Computed values

In4Ga2PSb5 (space group P3m1, trigonal); PET-OMAD-S (machine-learned potential); elastic constant C44 18.64 GPa
TaSiC2 (space group R3m, rhombohedral); MACE-MPA-0 (machine-learned potential); elastic constant C44 42.08 GPa
B1 ScSb; revTPSS; elastic constant C44 23.52 GPa
Ta2W3N5 (space group P-6m2, hexagonal); PET-OMat-S (machine-learned potential); elastic constant C44 104.6 GPa; Poisson's ratio (Hill average) 0.308; longitudinal speed of sound in a polycrystal 5.936 km/s; transverse speed of sound in a polycrystal 3.128 km/s; elastic Debye temperature 473.7 K
SrCdF4 (space group P4/mmm, tetragonal); PET-MAD-S 1.6 (machine-learned potential); elastic constant C44 13.15 GPa
BaSrHf2Pd4Bi4 (space group R3m); PET-OMat-S (machine-learned potential); elastic constant C44 21.50 GPa
fcc Ir; GGA-PBEsol; elastic constant C44 283.7 GPa; Poisson's ratio (Hill average) 0.241; longitudinal speed of sound in a polycrystal 5.593 km/s; transverse speed of sound in a polycrystal 3.268 km/s; elastic Debye temperature 447.2 K; vs measured: C44 = 270 GPa (0 K), Poisson's ratio = 0.26, longitudinal speed of sound = 5380 m/s (fcc, 293 K), transverse speed of sound = 3.145 km/s (298 K, quasi-isotropic), Debye temperature = 425 K (fcc, 0 K)
Li2AgPb (space group F-43m, cubic); r²SCAN; elastic constant C44 39.34 GPa; Poisson's ratio (Hill average) 0.311
VCr2AlO6 (space group R3); GGA-PBE (remark: not the ground state); elastic constant C44 123.2 GPa; largest spin moment on one atom 2.438 μB
Cd4SSeTe2 (space group P3m1, trigonal); MACE-MPA-0 (machine-learned potential); elastic constant C44 11.03 GPa; Poisson's ratio (Hill average) 0.344; longitudinal speed of sound in a polycrystal 3.256 km/s; transverse speed of sound in a polycrystal 1.589 km/s; elastic Debye temperature 166.6 K
Sn2SSe (space group R-3m); GGA-PBE; elastic constant C44 43.72 GPa; Poisson's ratio (Hill average) 0.256; longitudinal speed of sound in a polycrystal 4.065 km/s; transverse speed of sound in a polycrystal 2.328 km/s; elastic Debye temperature 258.6 K
NbTaC2 (space group P4/mmm); SevenNet-l3i5 (machine-learned potential); elastic constant C44 117.5 GPa
ordered Nb0.5Ta0.5 (space group Pm-3m, cubic); GGA-PBE; elastic constant C44 44.91 GPa; Poisson's ratio (Hill average) 0.379; longitudinal speed of sound in a polycrystal 4.519 km/s; transverse speed of sound in a polycrystal 1.994 km/s; elastic Debye temperature 254.5 K; vs measured: Nb0.5Ta0.5 (alloy, Im-3m): Debye temperature = 239 K (calorimetric, T³ term of normal-state heat capacity)
TiNbRu4Al2 (space group P4/mmm, tetragonal); PET-OMat-S (machine-learned potential); elastic constant C44 95.42 GPa
Ti2Hf2VN5 (space group I4mm, tetragonal); PET-OMat-S (machine-learned potential); elastic constant C44 104.6 GPa; Poisson's ratio (Hill average) 0.267; longitudinal speed of sound in a polycrystal 6.954 km/s; transverse speed of sound in a polycrystal 3.923 km/s; elastic Debye temperature 594.1 K
TiMoN2 (space group P-6); PET-OMat-S (machine-learned potential); elastic constant C44 140.0 GPa; Poisson's ratio (Hill average) 0.295; longitudinal speed of sound in a polycrystal 8.298 km/s; transverse speed of sound in a polycrystal 4.474 km/s; elastic Debye temperature 676.7 K
ErFeNiSi2 (space group I-4m2); MACE-MPA-0 (machine-learned potential); elastic constant C44 79.48 GPa
CrMnPBi (space group P3m1); PET-OMat-S (machine-learned potential); elastic constant C44 41.83 GPa; Poisson's ratio (Hill average) 0.271; longitudinal speed of sound in a polycrystal 3.623 km/s; transverse speed of sound in a polycrystal 2.031 km/s; elastic Debye temperature 259.4 K
CrZrHfN3 (space group P3m1); PET-OMat-S (machine-learned potential); elastic constant C44 156.9 GPa; highest zone-centre vibration of the computed cell 535.3 cm⁻¹; Poisson's ratio (Hill average) 0.240; longitudinal speed of sound in a polycrystal 6.524 km/s; transverse speed of sound in a polycrystal 3.816 km/s; elastic Debye temperature 569.9 K
MgTl2As2 (space group R-3m, rhombohedral); PET-MAD-S 1.6 (machine-learned potential); elastic constant C44 15.88 GPa
Al3SbAs2 (space group I-4m2, tetragonal); PET-MAD-S 1.6 (machine-learned potential); elastic constant C44 46.59 GPa; Poisson's ratio (Hill average) 0.258; Vickers hardness (empirical estimate) 5.317 GPa; longitudinal speed of sound in a polycrystal 5.266 km/s; transverse speed of sound in a polycrystal 3.006 km/s; elastic Debye temperature 339.9 K
wurtzite AlAs (space group P63mc), on the lattice of GaAs; GFN1-xTB (tight binding); elastic constant C44 20.78 GPa; Poisson's ratio (Hill average) 0.192; longitudinal speed of sound in a polycrystal 4.365 km/s; transverse speed of sound in a polycrystal 2.694 km/s; elastic Debye temperature 306.4 K; vs measured: unstrained AlAs (F-43m): Poisson's ratio = 0.27, longitudinal speed of sound = 5.7 km/s (approximate, derived from GaAs/AlAs superlattice line frequencies with elastic model, along growth axis, Raman folded acoustic phonons); unstrained AlAs (sphalerite, F-43m): Debye temperature = 417 K
face-centered cubic Pt; GGA-PBE; elastic constant C44 72.19 GPa; Poisson's ratio (Hill average) 0.389; longitudinal speed of sound in a polycrystal 4.000 km/s; transverse speed of sound in a polycrystal 1.705 km/s; elastic Debye temperature 229.8 K; vs measured: C44 = 76 GPa (fcc), Poisson's ratio = 0.38 (293 K), longitudinal speed of sound = 4.15 km/s, transverse speed of sound = 1730 m/s (293 K), Debye temperature = 233 K (approximate value)
rutile SnO2 (space group P42/mnm); PET-OMAD-S (machine-learned potential); elastic constant C44 87.45 GPa; Poisson's ratio (Hill average) 0.348; longitudinal speed of sound in a polycrystal 6.211 km/s; transverse speed of sound in a polycrystal 2.995 km/s; elastic Debye temperature 435.7 K; vs measured: C44 = 103.1 GPa (cassiterite (rutile structure), 298 K), Poisson's ratio = 0.294 (rutile, 298 K, Hill average from single-crystal constants, ultrasonic pulse), longitudinal speed of sound = 7.02 km/s (rutile), transverse speed of sound = 3.84 km/s (rutile), Debye temperature = 570 K
Fe (space group Fm-3m, cubic); GGA-PBE (remark: doubtful); elastic constant C44 240.6 GPa; Poisson's ratio (Hill average) 0.250; longitudinal speed of sound in a polycrystal 7.593 km/s; transverse speed of sound in a polycrystal 4.383 km/s; elastic Debye temperature 664.8 K; vs measured: Fe (Im-3m): longitudinal speed of sound = 6 km/s (polycrystal, Armco iron, commercial purity), transverse speed of sound = 3224 m/s, or 3.224 km/s (293 K, soft iron); Fe (α (bcc), Im-3m): Debye temperature = 470 K (ferromagnetic); Fe (α, Im-3m): Poisson's ratio = 0.28 (293 K)
TiNb2N3 (space group P-3m1, trigonal); PET-OMat-S (machine-learned potential); elastic constant C44 156.1 GPa; Poisson's ratio (Hill average) 0.331; longitudinal speed of sound in a polycrystal 7.498 km/s; transverse speed of sound in a polycrystal 3.766 km/s; elastic Debye temperature 573.2 K
Ag2ZnGeS4 (space group I-42m); SevenNet-0 (machine-learned potential); elastic constant C44 19.36 GPa; Poisson's ratio (Hill average) 0.363; longitudinal speed of sound in a polycrystal 4.043 km/s; transverse speed of sound in a polycrystal 1.873 km/s; elastic Debye temperature 223.8 K
InGaNAs (space group R3m); PET-OMat-S (machine-learned potential); elastic constant C44 29.89 GPa
rock-salt TiN; GGA-PBE; elastic constant C44 165.1 GPa; Poisson's ratio (Hill average) 0.225; longitudinal speed of sound in a polycrystal 9.905 km/s; transverse speed of sound in a polycrystal 5.903 km/s; elastic Debye temperature 915.1 K; vs measured: C44 = 163 GPa (cubic), Poisson's ratio = 0.19 (cubic), longitudinal speed of sound = 9.4 km/s (Brillouin scattering), transverse speed of sound = 5.72 km/s (Brillouin scattering), Debye temperature = 650 K
MgCdSn2O6 (space group R3); SevenNet-0+D3(BJ) (machine-learned potential); elastic constant C44 46.08 GPa; Poisson's ratio (Hill average) 0.330; longitudinal speed of sound in a polycrystal 5.805 km/s; transverse speed of sound in a polycrystal 2.924 km/s; elastic Debye temperature 422.7 K
ordered HgS0.5Se0.5 (space group R-3m, rhombohedral); PET-OMat-S (machine-learned potential); elastic constant C44 21.60 GPa; Poisson's ratio (Hill average) 0.344; longitudinal speed of sound in a polycrystal 3.072 km/s; transverse speed of sound in a polycrystal 1.500 km/s; elastic Debye temperature 176.2 K
ordered RuGe0.75Sn0.25 (space group R3, rhombohedral); PET-MAD-S 1.6+D3(BJ) (machine-learned potential); elastic constant C44 70.04 GPa